crystal  space group  system  functional  remark  result  observed
tetragonal MgCoMn2B  P4/mmm  -  BEEF-vdW  -  electronic density of states near the Fermi level (within about 0.2 eV) 0.549 states/eV per atom; spin polarization ratio near the Fermi energy -71.79 %; largest single-site spin moment (m_max) 2.750 Bohr magnetons  -
ZrTi2VC4  C2/m  -  revTPSS  -  electronic density of states near the Fermi level (within about 0.2 eV) 0.287 states/eV per atom  -
hexagonal SrIr3Ga2  P6/mmm  -  r²SCAN+rVV10  doubtful  electronic density of states near the Fermi level (within about 0.2 eV) 0.466 states/eV per atom  -
NiAuAgSn2  P3m1  -  OFR2  -  electronic density of states near the Fermi level (within about 0.2 eV) 0.325 states/eV per atom  -
monoclinic MgLaAu2Zn2  C2/m  -  mBEEF  -  electronic density of states near the Fermi level (within about 0.2 eV) 0.549 states/eV per atom  -
Fe3Sn  P63/mmc  +0.5% biaxial strain in the (10-10) plane  r2SCAN  -  electronic density of states near the Fermi level (within about 0.2 eV) 0.519 states/eV per atom; spin polarization ratio near the Fermi energy -32.51 %; largest single-site spin moment (m_max) 2.798 Bohr magnetons  unstrained Fe3Sn (P63/mmc): ordered moment = 2.2 μB (for Fe, saturation magnetisation)
orthorhombic In4GaAs3P2  Imm2  -  PBEsol  -  electronic density of states near the Fermi level (within about 0.2 eV) 0.540 states/eV per atom  -
cubic TaRh3B  Pm-3m  constrained to the HfRh3B lattice  PBEsol  -  electronic density of states near the Fermi level (within about 0.2 eV) 1.337 states/eV per atom; G_Hill 40.35 GPa; VRH-averaged elastic modulus E 114.8 GPa; elastic constant C11 402.9 GPa; elastic constant C12 167.8 GPa; elastic constant C44 15.82 GPa  -
ReCoSi  P-62m  -  PBEsol  -  electronic density of states near the Fermi level (within about 0.2 eV) 0.861 states/eV per atom  -
monoclinic CoFe4Ni3  C2  -  HSE06  -  electronic density of states near the Fermi level (within about 0.2 eV) 0.330 states/eV per atom; spin polarization ratio near the Fermi energy -37.17 %; largest single-site spin moment (m_max) 3.263 Bohr magnetons  -
La2PdCuGe2  P-6m2  -  TM  doubtful: the average over energy may be far from the value at the Fermi level itself, and can even change the other way  electronic density of states near the Fermi level (within about 0.2 eV) 0.654 states/eV per atom  -
orthorhombic Ta5Mo  Cmmm  pressurized to 4 GPa  r2SCAN  -  electronic density of states near the Fermi level (within about 0.2 eV) 1.057 states/eV per atom  -
rhombohedral IrCu5  R32  -2.25% (10-10) biaxial strain  r2SCAN  -  electronic density of states near the Fermi level (within about 0.2 eV) 0.428 states/eV per atom; energy difference ΔE with respect to the unstrained lattice 9.434 meV per atom; direction-averaged in-plane stress σ_ip (positive for tension) -5.261 GPa  -
tetragonal Co8Pt  I4/mmm  uniaxial ε_[110] = +1%, ε_⊥ = 0  r2SCAN  -  electronic density of states near the Fermi level (within about 0.2 eV) 0.782 states/eV per atom; spin polarization ratio near the Fermi energy -67.20 %; largest single-site spin moment (m_max) 1.901 Bohr magnetons  -
fluorite-type PtAl2  Fm-3m  +2% uniaxial strain along [111]  LAK  -  electronic density of states near the Fermi level (within about 0.2 eV) 0.379 states/eV per atom; mean magnitude of the group velocity on the Fermi surface 10.30 10⁵ m/s; energy difference ΔE with respect to the unstrained lattice 3.420 meV per atom; tension-positive uniaxial stress 3.008 GPa  -
hexagonal MoReS4  P-6m2  constrained to the MoReSe4 lattice  rev-vdW-DF2  -  electronic density of states near the Fermi level (within about 0.2 eV) 0.472 states/eV per atom  -
Sc4AlInSi4  P4/m  +4.5% shear strain between [110] and [001]  r2SCAN  -  electronic density of states near the Fermi level (within about 0.2 eV) 0.338 states/eV per atom; energy difference ΔE with respect to the unstrained lattice 10.29 meV per atom; shear stress 4.067 GPa  -
U2Nb  I4/mmm  -  optPBE-vdW  -  electronic density of states near the Fermi level (within about 0.2 eV) 2.444 states/eV per atom; mean magnitude of the group velocity on the Fermi surface 1.943 10⁵ m/s  -
tetragonal WAl8  I4/mmm  +2% (001) biaxial strain  MN12-L  -  electronic density of states near the Fermi level (within about 0.2 eV) 0.448 states/eV per atom  -
tetragonal SrNi2P2  I4/mmm  +2.4% (110) biaxial strain  LDA  -  electronic density of states near the Fermi level (within about 0.2 eV) 0.655 states/eV per atom  -
tetragonal MnFeNi4Ga2  P4/mmm  -  HISS  doubtful: it relaxed to a cell whose proportions differ from the given one's by over 8%  electronic density of states near the Fermi level (within about 0.2 eV) 0.185 states/eV per atom; spin polarization ratio near the Fermi energy 31.57 %; largest single-site spin moment (m_max) 4.192 Bohr magnetons  -
tetragonal ordered Al0.5Ga0.5Te  P4/nmm  -  v2-sregTM  doubtful: the k-mesh, or the interpolation on it, may be too coarse  electronic density of states near the Fermi level (within about 0.2 eV) 0.433 states/eV per atom  -
tetragonal Mn3Ni2  P4/mmm  -  PBEsol  doubtful  electronic density of states near the Fermi level (within about 0.2 eV) 0.862 states/eV per atom; spin polarization ratio near the Fermi energy -19.54 %; largest single-site spin moment (m_max) 3.422 Bohr magnetons; MAE per atom (> 0 for easy axis) 0.019 meV per atom; E_MCA/V (easy axis positive) 0.267 MJ/m³; μ_orb of the most magnetic element 0.012 Bohr magnetons  -
monoclinic Al3S4  C2/m  -  MS0  -  electronic density of states near the Fermi level (within about 0.2 eV) 0.144 states/eV per atom  -